Simulation summary

Th3P4-type Hf3N4, +3% strain along the [110] axis, no transverse cell relaxation; HISS; calculated VBM–CBM gap: 2.44 eV [experiment: unstrained Hf3N4 (I-43d): band gap 1.8 eV (at an unstated temperature, by x-ray absorption and emission)]
TiRhPdCu (Pmmm), on the lattice of ZrRhPdCu; vdW-DF3-opt1; calculated VBM–CBM gap: 0.00 eV
monoclinic Rb2OsO2F4 (C2/m), sheared by +1.5% between the [010] and [100] axes; HISS; calculated VBM–CBM gap: 4.19 eV
rhombohedral CdPbF6 (R-3), in the CdRhF6 lattice; GGA-PBEsol; calculated VBM–CBM gap: 2.40 eV
orthorhombic InAl3P3As (Pmm2), in the GaAl3P3As lattice; r2SCAN0; calculated VBM–CBM gap: 2.81 eV
chalcopyrite AgAlS2 (I-42d); HSE; calculated VBM–CBM gap: 2.85 eV [experiment: band gap 3.13 eV (single crystal, room-temperature gap)]
orthorhombic FrK3Cl4 (Cmmm); HSE; calculated VBM–CBM gap: 5.92 eV
monoclinic NaSr2LaSe4 (P2/m), -1.5% biaxial (001) strain at constant perpendicular cell length; M06-SX; calculated VBM–CBM gap: 2.41 eV
cubic SrCaAuAs (F-43m); HSE; calculated VBM–CBM gap: 0.68 eV
alpha-cristobalite-like CO2 (P41212); r²SCAN; calculated VBM–CBM gap: 7.36 eV
ferroelectric LiNbO3 (R3c), +2% biaxial (0001) strain at constant perpendicular cell length; LC-ωPBE; calculated VBM–CBM gap: 10.47 eV [experiment: unstrained LiNbO3 (R3c): band gap 4.0 eV (approximate value)]
monoclinic Ba2MgIn3 (Cm), at a pressure of 0.5 GPa; GGA-PBEsol; calculated VBM–CBM gap: 0.00 eV
monoclinic Mg2Cd2Zn2SO5 (C2); GGA-PBEsol; calculated VBM–CBM gap: 0.58 eV
tetragonal InGeGaTe3 (I4mm), +1% (100) biaxial strain; HSE; calculated VBM–CBM gap: 0.00 eV
triclinic Mg2ScWSO5 (P1); HSE; calculated VBM–CBM gap: 0.00 eV
orthorhombic Sc2Se3 (Fddd); rev-vdW-DF2; calculated VBM–CBM gap: 0.44 eV [experiment: band gap 2.13 eV]
tetragonal scheelite BiVO4, +3% biaxial (110) strain at constant perpendicular cell length; r²SCAN; calculated VBM–CBM gap: 2.55 eV
orthorhombic TaMoCN (Pmm2); HSE; calculated VBM–CBM gap: 0.00 eV
Na3BiS4 (I-43m); HSE; calculated VBM–CBM gap: 2.01 eV
cubic Pt7Te (Fm-3m); vdW-DF3-opt1; calculated VBM–CBM gap: 0.00 eV
GaAlSe3 (Cc); r²SCAN; calculated VBM–CBM gap: 1.86 eV
tetragonal Fr2MoOI5 (I4mm), ε_[110] = -4.5%, uniaxial; HSE (remark: not the ground state); calculated VBM–CBM gap: 1.62 eV
orthorhombic Fe2CoNi (F222); HSE; calculated VBM–CBM gap: 0.00 eV
monoclinic NaCl2 (C2/m); HISS (remark: doubtful: it relaxed to a cell whose proportions differ from the given one's by over 8%); calculated VBM–CBM gap: 5.34 eV
RbAgH2Cl4 (I222), on the lattice of RbAgH2Br4; r²SCAN; calculated VBM–CBM gap: 3.68 eV
rhombohedral KCa2InCl6 (R3); TPSSh; calculated VBM–CBM gap: 4.59 eV
orthorhombic MgLu3O (Pmmm), in the MgSc3O lattice; HSE; calculated VBM–CBM gap: 0.00 eV
tetragonal V3W2Al (P4/mmm); HSE; calculated VBM–CBM gap: 0.00 eV
trigonal Ga5AlAs6 (P3m1); optB88-vdW; calculated VBM–CBM gap: 0.46 eV
cubic IrRu3 (Pm-3m); HSE; calculated VBM–CBM gap: 0.00 eV
fluorite-type HgF2; mBJ; calculated VBM–CBM gap: 3.60 eV
rhombohedral AcScF6 (R-3m), at a pressure of 8 GPa; r2SCAN+D3(BJ)-ATM+SOC; calculated VBM–CBM gap: 7.31 eV